We ran r2SCAN on a 2D sheet of HfTe5 (in-plane strain: -1.5%, biaxial) and found that its theoretical band gap is 0.00 eV.
When AuBr in P42/ncm (-1.5% uniaxial strain along [100]) is calculated with HSE06@PBE, the theoretical band gap is 2.35 eV.
When ZrSSe in R3m is calculated with rev-vdW-DF2 (remark: doubtful: the gap is so narrow that the bands may be crossed or inverted), the theoretical band gap is 0.08 eV. Measurements on ZrSSe (P-3m1) find a band gap of 1.46 eV (single crystal, n-type, approximate).
When wurtzite CdTe in P6_3mc (+0.5% [1-100] uniaxial strain) is calculated with PBE0@PBE, the theoretical band gap is 2.23 eV. When CdTe (P63mc) is measured, the band gap is 1.47 eV (film, UV-Vis absorption).
We ran rev-vdW-DF2 on BiTaTe4 in P-6m2 (-2.25% [11-20] uniaxial strain) and found that its theoretical band gap is 0.00 eV.
We ran rSCAN on TiSi2O6 in C222 and found that its theoretical band gap is 4.65 eV.
We ran GW (G₀W₀@PBE) on HfPtS4 in P3m1 and found that its theoretical band gap is 1.72 eV.
When HgZn in P4/mmm is calculated with PBE, the theoretical band gap is 0.00 eV.
We ran GW (G₀W₀@PBE) on rock-salt YN in Fm-3m and found that its theoretical band gap is 0.52 eV. When YN (Fm-3m) is measured, the band gap is 1.5 eV.
When scheelite SrWO4 (at 5 gigapascals) is calculated with HSE06@PBE, the theoretical band gap is 6.34 eV.
We ran PBE on WGeSi in Ibam (-2.4% [010] uniaxial strain) and found that its theoretical band gap is 0.00 eV.
We ran HSE06 on Cd2STe in P3m1 and found that its theoretical band gap is 0.96 eV.
When HfGeSi4O12 in C2 (at 9 gigapascals) is calculated with HSE06, the theoretical band gap is 6.36 eV.
When GeSiO4 in F-43m is calculated with HSEsol, the theoretical band gap is 6.24 eV.
When BeAl in P-6m2 (at 2 gigapascals) is calculated with r2SCAN, the theoretical band gap is 0.00 eV.
We ran PBEsol on LaIrSi3 in I4mm (-1% biaxial strain in the (001) plane) and found that its theoretical band gap is 0.00 eV. When unstrained LaIrSi3 (I4mm) is measured, the band gap is 0 eV (a metal, no gap).
We ran PBE on Ga6AlInP8 in Pm (+1.6% uniaxial strain along [010], other dimensions held) and found that its theoretical band gap is 1.21 eV.
We ran HSE06@PBE on wurtzite MgTe (+1% [1-100] uniaxial strain) and found that its theoretical band gap is 3.25 eV. As measured, unstrained MgTe (β, wurtzite, P63mc) has a band gap of 3.49 eV (direct).
We ran PBEsol0 on Ga3P2As in Imm2 and found that its theoretical band gap is 2.69 eV.
We ran PBE on Ti2SiGe3 in C222 (under biaxial strain of +1% in the (001) plane) and found that its theoretical band gap is 0.00 eV.
When thortveitite-type Mg2P2O7 is calculated with LDA, the theoretical band gap is 5.38 eV.
We ran r2SCAN on Cs2WCl6 in Fm-3m (in the Rb2WCl6 lattice) and found that its theoretical band gap is 0.00 eV.
We ran optB88-vdW on PtCu2Al in R3m and found that its theoretical band gap is 0.00 eV.
We ran GW (G₀W₀@LDA) on δ-H4NBr and found that its theoretical band gap is 6.65 eV.
We ran PBEsol on GdGa2AlO6 in R3 and found that its theoretical band gap is 3.04 eV.
We ran PBEsol on VSiC2 in P6_3mc (uniaxial ε_[1-100] = -2.25%, ε⊥ = 0) and found that its theoretical band gap is 0.00 eV.
We ran GW (G₀W₀@PBE) on SnSiO4 in Cmmm (at 2 gigapascals) and found that its theoretical band gap is 3.87 eV.
When ZnSe is calculated with GW (G₀W₀@PBE), the theoretical band gap is 2.11 eV. When it is measured, the band gap is 2.8 eV (0 K).
We ran revPBE on Cs2AgInCl6 double perovskite in Fm-3m (at 0.5 GPa) and found that its theoretical band gap is 1.22 eV.
We ran HSE06 on HfTiO4 in I4_1md ((001) biaxial strain, ε∥ = +2.25%, ε⊥ = 0) and found that its theoretical band gap is 3.84 eV. Experimentally, HfTiO4 (orthorhombic, Pbcn) has an optical gap of 3.42 eV (film, as deposited, indirect allowed transition, XPS Hf:Ti 0.48:0.52, optical absorption).
When MoSeTe in P-3m1 (under biaxial strain of +1.5% in the (0001) plane) is calculated with r²SCAN+rVV10, the theoretical band gap is 0.49 eV.
When TiMoN2O2 in C2/m is calculated with HSE06, the theoretical band gap is 2.59 eV.